First-principles data

crystal & symmetry & case & functional & remark & result & experiment \\
\hline
Cr$_6$ZrGe$_6$ & P6/mmm & - & PET-OMat-S (machine-learned potential) & - & K$_0$ 159 GPa & - \\
Nb4ZnC2As & P-6m2 & -0.75% biaxial strain in the (0001) plane & PBEsol & - & volume per atom 14 A^3/atom & - \\
In3GaAsSb3 & R3m & +1.6% biaxial strain in the (10-10) plane, other dimensions held & PBEsol & - & average nearest-neighbor distance 2.716 angstrom; smallest first-neighbour distance of arsenic 2.666 angstrom; longest As bond length in the first coordination shell 2.730 angstrom & - \\
Pb6Se5Te & P-3m1 & - & PET-OMAD-S (machine-learned potential) & - & lowest ω$_{opt}$(Γ) (< 0 if imaginary) 26.50 cm⁻¹ & - \\
Ag2UO4 & Cmmm & - & MACE-MPA-0 (machine-learned potential) & without LO-TO splitting & highest phonon wavenumber at q = 0 (without LO–TO splitting) 548 cm⁻¹ & - \\
NiHfGe & P$\bar{6}$2m & - & PET-OMat-S (machine-learned potential) & - & K$_0$ 154 GPa & - \\
Mo$_2$Re$_2$TaTi & Imm2 & pressure: 5 GPa & LAK & - & D(E) averaged from about 0.2 eV below to about 0.2 eV above E$_F$ 0.971 states/eV per atom & - \\
C$_4$Cl$_3$CoO$_4$Pb & R3 & - & rVV10 & - & lowest ω$_{opt}$(Γ) (< 0 if imaginary) 49.84 cm⁻¹ & - \\
Ni9ZnBi2 & P4/mmm & - & HSE06 & - & D(E) averaged from about 0.4 eV below to about 0.4 eV above E$_F$ 0.293 states/eV per atom; spin polarization around the Fermi energy -12.50 %; largest local spin magnetic moment μ$_{spin}$ 0.876 μB & - \\
CoPd3 & P63/mmc & - & PBEsol & - & D(E) averaged from about 0.2 eV below to about 0.2 eV above E$_F$ 1.374 states/eV per atom; spin polarization around the Fermi energy -73.19 %; Voigt–Reuss–Hill shear modulus 55.77 GPa; E$_{VRH}$ 153.4 GPa; C$_{11}$ 295.0 GPa; C$_{12}$ 168.4 GPa & - \\
IrLi$_4$O$_4$ & I4/m & - & r²SCAN & not the ground state & E$_f$ -1.7 eV per atom & - \\
AuPd$_2$Ta & I4/mmm & at the lattice parameters of TaPd$_2$Cu & HSE06 & - & D(E) averaged from about 0.2 eV below to about 0.2 eV above E$_F$ 0.460 states/eV per atom; mean Fermi velocity ⟨v$_F$⟩ 4.264 10⁵ m/s; Voigt–Reuss–Hill shear modulus 108.3 GPa; E$_{VRH}$ 292.4 GPa; C$_{11}$ 399.5 GPa; C$_{12}$ 295.7 GPa & - \\
Mn$_2$SiGe & P2$_1$ & - & HSE06 & - & net magnetization 1.8 μB per atom & MnSi0.5Ge0.5 (alloy, B20 cubic chiral, P213): saturation moment per atom 0.5 μB (high-field magnetization) \\
MoLuN$_3$ & Ama2 & - & r²SCAN & - & volumetric mass density 7.376 g/cm3; average nearest-neighbor distance 1.930 angstrom; cell parameter a 3.680 angstrom; b-axis length 14.47 angstrom; lattice parameter c 5.291 angstrom; mean Lu-site bond distance (CN = 6) 2.352 angstrom & - \\
Bi$_3$In$_3$Se$_7$S & R3m & ε$_{biax}$ = +2.25% in the (11$\bar{2}$0) plane, all other strains zero & r²SCAN & - & D(E) averaged from about 0.4 eV below to about 0.4 eV above E$_F$ 0.236 states/eV per atom & - \\
Fe$_6$C$_3$N$_2$ & R$\bar{3}$m & pressure: 4 GPa & r2SCAN+rVV10 & - & D(E) averaged from about 0.4 eV below to about 0.4 eV above E$_F$ 0.749 states/eV per atom & - \\
TaRhCu4 & F-43m & - & optB86b-vdW & - & volume per atom 13 A^3/atom & - \\
In$_2$AuPd & P$\bar{3}$m1 & - & r²SCAN & - & K$_0$ 95 GPa & - \\
SiGe & P-6m2 & -0.75% biaxial strain in the (10-10) plane & r²SCAN & - & lowest ω$_{opt}$(Γ) (< 0 if imaginary) 64.39 cm⁻¹ & - \\
Hg$_2$BeSSe$_2$ & P3m1 & - & r²SCAN & doubtful & E$_f$ -0.1 eV per atom & - \\
Co$_2$Mg$_2$Si & P4/mbm & - & HSE06 & - & E$_f$ 0.0 eV per atom & - \\
CuSc$_6$TeSe & P$\bar{6}$2c & - & HSE06 & - & D(E) averaged from about 0.4 eV below to about 0.4 eV above E$_F$ 0.700 states/eV per atom & - \\
Sb$_2$AsO$_2$ & C2/m & - & r2SCAN+D3(BJ) & - & volume per atom 20 A^3/atom & - \\
PdNi$_4$FeSb & P4/mmm & at the lattice parameters of FePt$_4$PdSb & r²SCAN & doubtful & net magnetization 0.0 μB per atom & - \\